Computed values

crystal	symmetry	case	experimental value	method	remark	result
Cs2FBr	#225	-	-	GGA-PBEsol	doubtful: the cell is unstable against strain in DFT	elastic constant C11 38.51 GPa; elastic constant C12 8.98 GPa; elastic constant C44 -8.10 GPa
Ba3HfZr2O9	#65	-	-	GGA-PBEsol	-	lattice constant a 5.909 Å; lattice constant b 17.73 Å; lattice constant c 4.178 Å; density 6.956 g/cm³; mean distance to the nearest neighbour 2.257 Å; shortest distance from O to its first shell of neighbours 2.075 Å
Mg2CdZnS4	I-42m	+2.4% biaxial strain in the (001) plane	-	GGA-PBE	without LO-TO splitting	highest zone-center phonon 330 cm-1
defect pyrochlore CsW2O6	-	-	a = 10.321 Å (single crystal, 250 K, synchrotron single-crystal X-ray diffraction)	GGA-PBEsol	-	lattice constant a 10.35 Å; density 7.154 g/cm³; mean distance to the nearest neighbour 2.079 Å; shortest distance from O to its first shell of neighbours 1.931 Å; longest distance from O to its first shell of neighbours 1.931 Å
HgPbSSe	Pmm2	-	-	r²SCAN	-	electron effective mass 0.25 m_e
HfTiS4	-	atomically thin sheet	-	GGA-PBEsol	-	ionization potential 6.0 eV
Ba3Fe2O6	#139	-	-	PBE+U	-	volume 16 Å³/atom
CaMnSe2	I41/amd	-	-	LDA (VWN)	-	calculated smallest direct gap 1.000 eV
TaGe2	#139	uniaxial [100] strain of +1%	-	PET-OMat-S (machine-learned potential)	-	energy relative to the unstrained cell 0.611 meV/atom; uniaxial stress, positive in tension 1.134 GPa
InB2AsBi2	#8	-	-	PET-OMAD-S (machine-learned potential)	-	shear modulus (Hill average) 32.22 GPa; Young's modulus (Hill average) 83.53 GPa; Poisson's ratio (Hill average) 0.296; longitudinal speed of sound in a polycrystal 3.749 km/s; transverse speed of sound in a polycrystal 2.017 km/s; elastic Debye temperature 239.3 K
LuGa2AlO6	Cm	-	-	MACE-MPA-0 (machine-learned potential)	-	shear modulus (Hill average) 65.03 GPa; Young's modulus (Hill average) 169.1 GPa; Poisson's ratio (Hill average) 0.300; longitudinal speed of sound in a polycrystal 6.064 km/s; transverse speed of sound in a polycrystal 3.243 km/s; elastic Debye temperature 474.4 K
CuOsCa2O6	Fm-3m	-	-	rVV10	-	magnetic moment 0.3 μB/atom
Ag2Ga2SeS3	#1	ε_biax = +1.2% in the (001) plane	-	WC	-	calculated band gap 0.0 eV
Zn2SeTe	#156	-	-	GGA-PBE	without LO-TO splitting	highest zone-center phonon 197 cm-1
rhombohedral BaTiO3	-	at p = 15 GPa	BaTiO3 (R3m) at ambient pressure: a = 5.655, c = 6.953 Å (diffraction); BaTiO3 (tetragonal, P4mm) at ambient pressure: density = 6.02 g/cm³ (calculated from crystal structure)	GGA-PBE	-	lattice constant a 5.559 Å; lattice constant c 6.809 Å; density 6.376 g/cm³; mean distance to the nearest neighbour 2.102 Å; shortest distance from Ba to its first shell of neighbours 2.764 Å; longest distance from Ba to its first shell of neighbours 2.796 Å
BaSrTi2O6	#99	-	-	GGA-PBE	-	electron effective mass 0.63 m_e